First-principles data

MS2 gives Mg4NSbI2 in I-4m2 a calculated bandgap energy of 0.17 eV.
vdW-DF-cx predicts that tetragonal Pb3CGe2 in I-4m2, #119 has a volume of 28.0 A^3/atom.
PET-OMat-S (machine-learned potential) gives trigonal CoPt3Cu2 in P3m1, #156 ((11-20) plane strained biaxially by -3%) a total energy per atom referenced to zero strain of 27.26 meV per atom and an average in-plane stress (tensile positive) of -10.59 GPa.
DFT (PBE) gives orthorhombic HfNbO4 in Cmmm, #65 a D(E) averaged from about 0.2 eV below to about 0.2 eV above E_F of 0.490 states/eV per atom.
PET-MAD-S 1.6 (machine-learned potential) gives orthorhombic In3AlSb3As in Pmmm, #47 a formation enthalpy of -0.04 eV per atom.
DFT (r2SCAN) gives monoclinic SnSiO4 in Cc, #9 (+1.2% uniaxial strain parallel to [010]) a maximum first-shell bond length around silicon of 1.640 angstrom and a mean transverse strain ε_trans of 0.035 %.
SCAN predicts that rhombohedral CdMn2ZnTe4 in R3m, #160 (+1.6% uniaxial strain parallel to [11-20]) has a maximum site-projected spin moment of 4.441 μ_B.
PBE0@PBE predicts that cubic K2SeBr6 in Fm-3m, #225 has a calculated minimum direct energy gap of 3.728 eV.
SevenNet-l3i5 (machine-learned potential) predicts that Ru4SiPd in P-6m2 has a lowest q = 0 optical phonon frequency ν_opt (minus sign if imaginary) of -112.8 1/cm.
DFT (r2SCAN) gives a two-dimensional structure of PtPdSe2S2 (+1% uniaxial strain along the shortest lattice vector) (remark: doubtful) a VBM depth below vacuum of 5.92 eV.
DFT (LDA) gives In2PSb in P4/mmm a bulk modulus of 71 GPa.
PET-OMat-S (machine-learned potential) gives rhombohedral AgCrS2 in R3m, #160 ((0001) plane strained biaxially by +1%) a total energy per atom referenced to zero strain of 1.247 meV per atom and an average in-plane stress (tensile positive) of 1.066 GPa.
RPBE predicts that a sheet of NaSbSeTe (+2.4% uniaxial strain along a shortest lattice vector, other dimensions held) has an EA of 4.44 eV.
PET-OMat-S (machine-learned potential) gives hexagonal PtPb a volume of 23.2 A^3/atom. In the lab, PtPb (P63/mmc) shows a volume of 21.49 Å³/atom (diffraction).
DFT (PBEsol) gives monoclinic Sc5YN6 in C2/m, #12 a lowest q = 0 optical phonon frequency ν_opt (minus sign if imaginary) of 180.8 1/cm.
DFT (PBEsol) gives gray tin (Sn) a volume of 35.0 A^3/atom. Experimentally, it has a volume of 34.19 Å³/atom (diffraction).
DFT (PBEsol) gives tetragonal Ga4P2AsSb in P-42m, #111 a polycrystalline shear modulus in the Voigt-Reuss-Hill approximation of 43.05 GPa, a modulus of elasticity (Hill average) of 107.3 GPa, an elastic stiffness coefficient c11 of 111.9 GPa, an elastic stiffness coefficient c12 of 50.38 GPa and an elastic stiffness coefficient c13 of 49.96 GPa.
AM05 predicts that wurtzite AlN has an elastic stiffness coefficient c13 of 107.7 GPa, an elastic stiffness coefficient c33 of 353.4 GPa and an elastic stiffness coefficient c44 of 112.0 GPa. In experiments on AlN (P63mc), the C13 is 99 GPa, the C33 is 390 GPa (wurtzite, 300 K) and the C44 is 124.6 GPa (single crystal, ultrasonic pulse-echo).
MACE-MPA-0 (machine-learned potential) gives orthorhombic YTaO4 in Cmmm, #65 a bulk modulus of 171 GPa.
MACE-MPA-0 (machine-learned potential) gives rhombohedral InAlO3 in R3, #146 a bulk modulus of 140 GPa.
DFT (LDA) gives HfSnS4 in P-3m1 an average electron effective mass of 0.42 m_e.
DFT (PBEsol) predicts that T′-Sm2CuO4 in I4/mmm, #139 has a D(E) averaged from about 0.2 eV below to about 0.2 eV above E_F of 1.633 states/eV per atom, a degree of spin polarisation around E_F of 95.06 % and a maximum site-projected spin moment of 4.968 μ_B. When it is measured, the ordered moment is 0.37 μB (layered cuprate, for Sm).
DFT (PBEsol) gives a sheet of ZrSnSe4 (-0.8% biaxial strain in its plane) a D(E) averaged from about 0.2 eV below to about 0.2 eV above E_F of 0.195 states/eV per atom.
PET-OMat-S (machine-learned potential) gives tetragonal La2FeAlO6 in P4/mmm, #123 a polycrystalline shear modulus in the Voigt-Reuss-Hill approximation of 108.9 GPa, a modulus of elasticity (Hill average) of 254.4 GPa, an elastic stiffness coefficient c11 of 253.9 GPa, an elastic stiffness coefficient c12 of 65.19 GPa, an elastic stiffness coefficient c13 of 60.63 GPa and an elastic stiffness coefficient c33 of 270.5 GPa.
rev-vdW-DF2 gives rhombohedral PtCu5 in R-3m, #166 a D(E) averaged from about 0.2 eV below to about 0.2 eV above E_F of 0.428 states/eV per atom.
DFT (r2SCAN) predicts that monoclinic ScGa2In3N6 in C2/m, #12 (+3% uniaxial strain parallel to [001]) has a maximum first-shell bond length around gallium of 2.231 angstrom and a mean transverse strain ε_trans of -0.701 %.
DFT (PBE) gives CoAg2Cu in P-6m2 (+0.5% biaxial strain in the (0001) plane) an average v_F of 4.456 10⁵ m/s, a degree of spin polarisation around E_F of -54.67 %, a maximum site-projected spin moment of 1.817 μ_B, a total energy per atom referenced to zero strain of 0.364 meV per atom and an average in-plane stress (tensile positive) of 1.143 GPa.
vdW-DF-cx gives HfO2 in P42/mnm (on the lattice of VO2) a calculated bandgap energy of 3.97 eV. Measurements on unstrained HfO2 (amorphous) find a band gap of 5.7 eV (electron energy loss spectroscopy).
PET-OMAD-S (machine-learned potential) predicts that tetragonal Hf2Ge2SeS in P4mm, #99 has a volume of 17.6 A^3/atom.
r²SCAN+rVV10 gives trigonal Sc2Ge2Te5 in P-3m1, #164 (remark: without LO-TO splitting) a highest-frequency Γ mode without LO–TO splitting of 246 1/cm.
DFT (PBE) predicts that orthorhombic WTiO4 in Cmmm, #65 (+1.2% uniaxial strain parallel to [100]) has a D(E) averaged from about 0.2 eV below to about 0.2 eV above E_F of 0.634 states/eV per atom, a total energy per atom referenced to zero strain of 2.220 meV per atom and a uniaxial stress σ (positive in tension) of 5.622 GPa.
HSE03 gives a two-dimensional structure of ZrSSe (remark: doubtful) an EA of 4.97 eV.